crystal  symmetry  system  functional  remark  result  experiment
AsCHfTi  P4/mmm, #123  -  DFT-LDA  -  density of states within about 0.2 eV of the Fermi energy 0.407 states/eV per atom; mean carrier speed at the Fermi energy 5.481 10⁵ m/s  -
NaCl-type SY  -  +0.8% (001) biaxial strain  rev-vdW-DF2  -  density of states within about 0.2 eV of the Fermi energy 0.454 states/eV per atom; mean carrier speed at the Fermi energy 8.727 10⁵ m/s; strain energy 2.256 meV/atom; half-trace of the in-plane stress tensor (compression negative) 2.053 GPa  -
HfNb2N3  I4/mmm  -  optB88-vdW  -  density of states within about 0.2 eV of the Fermi energy 0.372 states/eV per atom  -
Tc  Fm3̄m, #225  -  DFT (PBEsol)  -  density of states within about 0.2 eV of the Fermi energy 1.084 states/eV per atom; mean carrier speed at the Fermi energy 6.977 10⁵ m/s; elastic constant C11 474.5 GPa; elastic constant C12 252.1 GPa; ν_VRH 0.303; isotropic aggregate VP 6.724 km/s  Tc (hcp, P63/mmc): Poisson's ratio = 0.316 (polycrystal, 78 K), longitudinal speed of sound = 6220 m/s (polycrystal, 298 K)
calcium carbide CaC₆  Pm3̄m, #221  at the lattice parameters of CaB₆  r2SCAN meta-GGA  -  density of states within about 0.2 eV of the Fermi energy 0.360 states/eV per atom  -
fluorite-type H₂Sc  Fm3̄m, #225  -  DFT (PBEsol)  -  density of states within about 0.2 eV of the Fermi energy 0.233 states/eV per atom; mean carrier speed at the Fermi energy 5.664 10⁵ m/s; free-carrier plasma energy averaged over all directions 4.785 eV; orientationally averaged ρλ figure of merit 12.41 10⁻¹⁶ Ω m²  -
rock salt ScSe  Fm3̄m, #225  +1.5% strain along the [110] axis, no transverse cell relaxation  DFT (PBE)  -  density of states within about 0.2 eV of the Fermi energy 0.656 states/eV per atom; mean carrier speed at the Fermi energy 6.116 10⁵ m/s; free-carrier plasma energy averaged over all directions 5.731 eV; orientationally averaged ρλ figure of merit 9.830 10⁻¹⁶ Ω m²; strain energy 1.788 meV/atom; σ_uniaxial (tensile > 0) 1.916 GPa  -
delta-WN  P-6m2  -  r2SCAN meta-GGA  -  density of states within about 0.2 eV of the Fermi energy 0.486 states/eV per atom; mean carrier speed at the Fermi energy 7.371 10⁵ m/s  -
niobium tantalum nitride Nb₃TaN₄  P6̄m2, #187  -  DFT (PBEsol)  -  density of states within about 0.2 eV of the Fermi energy 0.193 states/eV per atom; polycrystalline shear modulus in the Voigt-Reuss-Hill approximation 214.6 GPa; VRH Young's modulus 533.7 GPa; elastic constant C11 631.8 GPa; elastic constant C12 230.0 GPa; elastic constant C13 185.0 GPa  -
strontium aluminum germanide SrAl₂Ge₂  P3̄m1, #164  -  RPBE  -  density of states within about 0.2 eV of the Fermi energy 0.112 states/eV per atom  -
L12 ScGa3  Pm-3m  -2.25% biaxial strain in the (111) plane  r2SCAN meta-GGA  -  density of states within about 0.2 eV of the Fermi energy 0.401 states/eV per atom; free-carrier plasma energy averaged over all directions 6.912 eV; free-carrier plasma energy in the ab plane 6.763 eV; Drude plasma energy ħω_p along the c axis 7.201 eV; orientationally averaged ρλ figure of merit 9.694 10⁻¹⁶ Ω m²; ρλ figure of merit for basal-plane transport 10.30 10⁻¹⁶ Ω m²  -
titanium antimonide Ti₃Sb  Pm3̄n, #223  -  RPBE  -  density of states within about 0.2 eV of the Fermi energy 1.756 states/eV per atom  -
δ′-Al₃Li  -  -  DFT (PBEsol)  -  density of states within about 0.2 eV of the Fermi energy 0.324 states/eV per atom; mean carrier speed at the Fermi energy 11.50 10⁵ m/s; polycrystalline shear modulus in the Voigt-Reuss-Hill approximation 43.25 GPa; VRH Young's modulus 106.8 GPa; elastic constant C11 127.4 GPa; elastic constant C12 36.74 GPa  -
D022 NbPd3  I4/mmm  +2.4% shear strain between [001] and [110]  r2SCAN meta-GGA  -  density of states within about 0.2 eV of the Fermi energy 0.451 states/eV per atom; mean carrier speed at the Fermi energy 4.763 10⁵ m/s; strain energy 3.102 meV/atom; shear component of the stress tensor 2.716 GPa  -
intermetallic MoPt₂  Immm, #71  -  MS2  -  density of states within about 0.2 eV of the Fermi energy 0.605 states/eV per atom; mean carrier speed at the Fermi energy 5.400 10⁵ m/s  -
AlCV₂ MAX phase  -  -  DFT (PBE)  -  density of states within about 0.2 eV of the Fermi energy 0.581 states/eV per atom  -
CGeTi₂ MAX phase  -  at 12 GPa  DFT-LDA  -  density of states within about 0.2 eV of the Fermi energy 0.349 states/eV per atom  -
C15 Al₂Ca  -  -  WC  -  density of states within about 0.2 eV of the Fermi energy 0.469 states/eV per atom  -
Heusler AlPd₂Sc  -  at the lattice parameters of ScPd₂Ga  AM05  -  density of states within about 0.2 eV of the Fermi energy 0.475 states/eV per atom; mean carrier speed at the Fermi energy 6.326 10⁵ m/s  -
silver copper antimonide AgCu₂Sb  P6̄m2, #187  -  DFT (PBEsol)  -  density of states within about 0.2 eV of the Fermi energy 0.463 states/eV per atom; mean carrier speed at the Fermi energy 8.488 10⁵ m/s; free-carrier plasma energy averaged over all directions 7.611 eV; free-carrier plasma energy in the ab plane 7.571 eV; Drude plasma energy ħω_p along the c axis 7.690 eV; orientationally averaged ρλ figure of merit 7.928 10⁻¹⁶ Ω m²  -
rock salt HfN  Fm3̄m, #225  at 1.5 GPa  DFT (PBEsol)  -  density of states within about 0.2 eV of the Fermi energy 0.301 states/eV per atom; mean carrier speed at the Fermi energy 11.00 10⁵ m/s; free-carrier plasma energy averaged over all directions 9.354 eV; orientationally averaged ρλ figure of merit 6.484 10⁻¹⁶ Ω m²  HfN (Fm-3m): plasma energy = 8.01 eV (film, 295 K, Drude-Lorentz fit to published optical spectra)
hafnium titanium nitride Hf₂TiN₃  P3̄m1, #164  -  DFT-LDA  -  density of states within about 0.2 eV of the Fermi energy 0.324 states/eV per atom  -
half-Heusler MgPdSb  -  -  revTPSS  -  density of states within about 0.2 eV of the Fermi energy 0.404 states/eV per atom; mean carrier speed at the Fermi energy 8.336 10⁵ m/s  -
Al₃N₂P  P3m1, #156  at the lattice parameters of Ga₃N₂P  r2SCAN meta-GGA  -  density of states within about 0.2 eV of the Fermi energy 0.046 states/eV per atom  -
B2 TiAl  Pm-3m  -  DFT (PBEsol)  -  density of states within about 0.2 eV of the Fermi energy 1.159 states/eV per atom; mean carrier speed at the Fermi energy 2.723 10⁵ m/s; free-carrier plasma energy averaged over all directions 4.322 eV; orientationally averaged ρλ figure of merit 8.302 10⁻¹⁶ Ω m²  -
IrO2  P42/mnm  at 4.5 GPa  RPBE  -  density of states within about 0.2 eV of the Fermi energy 0.500 states/eV per atom  -
TiS  P4/nmm  on the lattice of ZrS  GFN1-xTB (tight binding)  doubtful  density of states within about 0.2 eV of the Fermi energy 7.305 states/eV per atom; mean carrier speed at the Fermi energy 0.375 10⁵ m/s; polycrystalline shear modulus in the Voigt-Reuss-Hill approximation 20.45 GPa; VRH Young's modulus 53.12 GPa; ν_VRH 0.299; isotropic aggregate VP 4.644 km/s  -
yttrium boride YB₆  Pm3̄m, #221  at the lattice parameters of LaB₆  DFT (PBEsol)  -  density of states within about 0.2 eV of the Fermi energy 0.125 states/eV per atom  -
calcium nitride Ca₂N  R3̄m, #166  -  WC  -  density of states within about 0.2 eV of the Fermi energy 0.271 states/eV per atom; mean carrier speed at the Fermi energy 5.092 10⁵ m/s; free-carrier plasma energy averaged over all directions 2.771 eV; free-carrier plasma energy in the ab plane 3.334 eV; Drude plasma energy ħω_p along the c axis 0.889 eV; orientationally averaged ρλ figure of merit 32.46 10⁻¹⁶ Ω m²  plasma energy = 2.78 eV (Drude-Lorentz fit to reflectivity)
CPZr₂  P3̄m1, #164  -  PBEsol+SOC  -  density of states within about 0.2 eV of the Fermi energy 0.587 states/eV per atom; mean carrier speed at the Fermi energy 3.172 10⁵ m/s  -
hafnium palladium silicide HfPd₂Si₂  I4/mmm, #139  -  DFT (PBEsol)  -  density of states within about 0.2 eV of the Fermi energy 0.491 states/eV per atom  -
CHfNNb  P3m1, #156  -  DFT (PBEsol)  -  density of states within about 0.2 eV of the Fermi energy 0.175 states/eV per atom; mean carrier speed at the Fermi energy 4.809 10⁵ m/s; polycrystalline shear modulus in the Voigt-Reuss-Hill approximation 165.4 GPa; VRH Young's modulus 417.1 GPa; elastic constant C11 550.7 GPa; elastic constant C12 172.0 GPa  -